VK2FCl4 (#123) by r2SCAN meta-GGA → unit-cell edge length a 7.241 Å, cell length c 3.893 Å, ρ 2.359 g/cm^3, mean distance to the closest neighbouring atom 2.485 Å
NiZr2S4 (#8), -1.5% strain applied along the [010] axis by r2SCAN meta-GGA → unit-cell edge length a 13.32 Å, b-axis length 3.631 Å, cell length c 6.336 Å, ρ 4.568 g/cm^3, mean distance to the closest neighbouring atom 2.359 Å, shortest Zr nearest-neighbour distance 2.537 Å
Cd2As3I (#15), under biaxial strain of -1% in the (010) plane by r2SCAN meta-GGA → unit-cell edge length a 8.440 Å, b-axis length 9.765 Å, cell length c 7.971 Å, ρ 5.927 g/cm^3, mean distance to the closest neighbouring atom 2.602 Å, shortest Cd nearest-neighbour distance 2.656 Å [observed: Cd2As3I (C2/c): a = 8.436, b = 9.594, c = 7.952 Å (diffraction structure refinement, on the paper's own axes)]
NiMoV2 (#123), under 1.5 GPa by r2SCAN meta-GGA → unit-cell edge length a 4.101 Å, cell length c 3.098 Å, ρ 8.177 g/cm^3, mean distance to the closest neighbouring atom 2.570 Å, shortest V nearest-neighbour distance 2.570 Å, d_max from V to its first coordination shell 3.098 Å